DFT results

According to MACE-MPA-0 (machine-learned potential), trigonal Ta5NbC3 (space group P3m1) (remark: without LO-TO splitting) has a maximum zone-center phonon frequency (no LO-TO splitting) of 574 cm^-1.
At the r²SCAN level, hexagonal ordered CsBeP0.5As0.5 (space group P-6m2) (remark: without LO-TO splitting) shows a maximum zone-center phonon frequency (no LO-TO splitting) of 552 cm^-1.
According to r²SCAN, monoclinic YO2 (space group C2/m) has a calculated E_g of 4.30 eV.
At the HSE level, L12 Pt3Ag (space group Pm-3m) shows a calculated E_g of 0.00 eV.
According to r²SCAN, tetragonal ordered K0.5Na0.5ZnBi (space group P4mm) (remark: without LO-TO splitting) has a maximum zone-center phonon frequency (no LO-TO splitting) of 167 cm^-1.
At the r²SCAN level, tetragonal ordered GaMo0.5W0.5O4F (space group P-4m2) shows a volume of 13.1 Å3/atom.
At the PET-OMAD-S (machine-learned potential) level, orthorhombic Ta3WSi2 (space group Fmm2) shows a formation energy of -0.51 eV per atom.
At the r2SCAN+D3(BJ)-ATM+SOC level, tetragonal Ca4BiTe2Br (space group I4/mmm) (2 GPa) shows a volume of 30.1 Å3/atom.
According to rVV10, trigonal V3MoSe2Te6 (space group P3m1) has a formation energy of -0.30 eV per atom.
According to r²SCAN, 4H-SiC (space group P63mc) (biaxial ε_∥ = -1.5%, (10-10) plane) has a unit-cell edge length c of 9.923 Å, a theoretical density of 3.308 g/cc, a ⟨d_NN⟩ of 1.866 Å, a minimum first-shell coordination distance d_min of Si of 1.865 Å, a largest Si–ligand distance in the first coordination shell of 1.880 Å and an out-of-plane strain ε_⊥ for the (10-10) orientation of 0.472 %. Experimentally, unstrained SiC (4-layer polytype, P63mc) has a density of 3.21 g/cm³ (ceramic, sintered, mixed 4H/6H, powder with 0.6 wt% O). Experimentally, unstrained SiC (4H, P63mc) has a = 3.073, c = 10.115 Å.
According to MS2, tetragonal K2AuH5 (space group I4mm) has a calculated E_g of 1.83 eV.
According to PET-OMat-S (machine-learned potential), monoclinic Ta2S5 (space group C2/c) has a formation energy of -0.76 eV per atom.
At the vdW-DF-cx level, rhombohedral MoSeTe (space group R3m) (biaxial ε_∥ = -3%, (0001) plane) shows an E(ε) − E(0) of 24.73 meV per atom and a half-trace of the in-plane stress tensor (compression negative) of -6.171 GPa.
According to DFT-LDA, Mo2Rh (space group Fd-3m) has a mean density of states in a window of roughly ±0.2 eV centred on E_F of 0.682 states/eV per atom.
According to r²SCAN, orthorhombic Ta2Ru3 (space group Fmmm) has a volume of 15.6 Å3/atom.
According to GGA-PBEsol, rhombohedral Na2TaBiO6 (space group R3) (biaxial ε_∥ = +0.8%, (10-10) plane) has an E(ε) − E(0) of 1.199 meV per atom and a half-trace of the in-plane stress tensor (compression negative) of 1.905 GPa.
According to r2SCAN+D3(BJ)-ATM, monoclinic ordered K0.5Li0.5TlO (space group Cm) has a lowest optical phonon frequency at Γ (imaginary shown as negative) of 53.41 cm^-1, a one-third of the trace of the high-frequency dielectric tensor of 4.643 and a mean long-wavelength refractive index of 2.155.
According to PET-OMat-S+D3(BJ) (machine-learned potential), orthorhombic ordered AlP0.4As0.6 (space group Imm2) has a lowest optical phonon frequency at Γ (imaginary shown as negative) of 76.53 cm^-1, an average lattice thermal conductivity at 300 K of 39.78 W m-1 K-1 and an average κ_L at 300 K (isotopically pure) of 39.78 W m-1 K-1.
At the HSE level, rhombohedral CaMgTe2 (space group R-3m) (biaxial ε_∥ = -2.4%, (0001) plane) shows a calculated E_g of 2.22 eV.
According to PBEsol+D3(BJ), trigonal KGeO6I (space group P312) has a calculated min. direct gap of 2.884 eV.
At the GGA-PBEsol level, orthorhombic Ru2Ti3Al (space group Amm2) (remark: doubtful: it relaxed to a cell whose proportions differ from the given one's by over 8%) shows a volume of 14.7 Å3/atom.
According to r2SCAN+D4, trigonal ordered Mg0.5Hg0.5Se0.75Te0.25 (space group P3m1) has a volume of 29.3 Å3/atom.
According to r²SCAN, hexagonal YAuSi (space group P63mc) has a volume of 20.7 Å3/atom. Experimentally, it has a volume of 20.03 Å³/atom (diffraction).
At the r²SCAN level, orthorhombic TiTaAgAl (space group Pmmm) shows a volume of 16.6 Å3/atom.
At the optB88-vdW level, cubic ZrPd3 (space group Pm-3m) shows a lowest optical phonon frequency at Γ (imaginary shown as negative) of 131.1 cm^-1.
According to PET-OMat-S (machine-learned potential), trigonal EuLaPd2Sb2 (space group P-3m1) has a stiffness matrix element C44 of 27.15 GPa, a Poisson's ratio (Hill) of 0.323, an aggregate compressional wave velocity V_P of 3.483 km/s, an aggregate shear-wave velocity V_S of 1.780 km/s and an elastic-constant Debye temperature T_D of 201.3 K.
According to AM05, rhombohedral NaBa2AgBr6 (space group R3) (0.5 GPa) has a volume of 34.0 Å3/atom.
According to optB86b-vdW, PbB2SO2F2 (space group Cm) has a volume of 12.6 Å3/atom.
At the r²SCAN level, orthorhombic HfTa3Si2 (space group Fmm2) shows a volume of 16.5 Å3/atom.
According to GFN1-xTB (tight binding), Pd7Cd (space group Fm-3m) has an aggregate compressional wave velocity V_P of 3.626 km/s, an aggregate shear-wave velocity V_S of 1.229 km/s and an elastic-constant Debye temperature T_D of 165.4 K.
At the PET-MAD-S 1.6 (machine-learned potential) level, ZnCN2 (space group R-3m) shows a volume of 10.6 Å3/atom. As measured, ZnCN2 (I-42d) has a volume of 13.16 Å³/atom (293 K, diffraction).
At the r2SCANh level, monoclinic ZrPt2S2Se4 (space group C2/m) shows a calculated E_g of 1.24 eV.